SrMg2Rh2B [P4/mmm] by DFT (r2SCAN) → mean atomic volume 18.7 Å³ per atom
MnFeAl12 [Amm2] by DFT (r2SCAN) → mean atomic volume 14.9 Å³ per atom
Hf3MnFe2 [P4/mmm] by DFT (r2SCAN) → mean atomic volume 16.0 Å³ per atom
cubic MgRhCuSn [F-43m] by DFT (r2SCAN) → mean atomic volume 15.7 Å³ per atom
CuMnIrO6 [P-1] by r2SCAN+U → mean atomic volume 10.4 Å³ per atom
Cs2TeO3 [P321] by r2SCAN+rVV10 → mean atomic volume 25.6 Å³ per atom
hexagonal Ca2PtGa3 [P63/mmc] by DFT (r2SCAN) → mean atomic volume 19.1 Å³ per atom
Ca8Au2Al [C2/m] by DFT (r2SCAN) → mean atomic volume 32.0 Å³ per atom
trigonal OsCl6 [P-31m] by r2SCAN+rVV10 → mean atomic volume 23.4 Å³ per atom
monoclinic TcH2Br6 [C2/c] by r2SCAN+rVV10 → mean atomic volume 26.0 Å³ per atom
orthorhombic Sr3AgAl4 [Pmmn] by DFT (r2SCAN) → mean atomic volume 28.8 Å³ per atom
monoclinic K2CuGa3Se6 [C2/c] by r2SCAN+rVV10 → mean atomic volume 25.8 Å³ per atom; vs expt.: volume = 26.18 Å³/atom (293 K, diffraction)
Cr3RhB3 [Cmcm] by DFT (r2SCAN) → mean atomic volume 9.8 Å³ per atom
orthorhombic Pt2ZrGa [Cmcm] by DFT (r2SCAN) → mean atomic volume 16.7 Å³ per atom
triclinic Sr4Fe3O10 [P-1] by r2SCAN+U → mean atomic volume 13.9 Å³ per atom
K2BaCaCl6 [P21/c] by r2SCAN+rVV10 → mean atomic volume 31.0 Å³ per atom
tetragonal MgRuZn2 [P4/mmm] by DFT (r2SCAN) → mean atomic volume 14.3 Å³ per atom
C22H12N2 [P21/c] by r2SCAN+rVV10 → mean atomic volume 9.8 Å³ per atom
triclinic C11H12Br2N2Pd [P-1] by r2SCAN+rVV10 → mean atomic volume 11.1 Å³ per atom
orthorhombic La6Y5Mg [Immm] by DFT (r2SCAN) → mean atomic volume 35.0 Å³ per atom
tetragonal Co2Ga [I4/mmm] by DFT (r2SCAN) → mean atomic volume 11.7 Å³ per atom
BaLuFe4O7 [P21] by r2SCAN+U → mean atomic volume 13.7 Å³ per atom
rhombohedral barium hexafluoroplatinate(IV) [R-3] by DFT (r2SCAN) → mean atomic volume 14.2 Å³ per atom
hexagonal VWCo6 [P-6m2] by DFT (r2SCAN) → mean atomic volume 11.1 Å³ per atom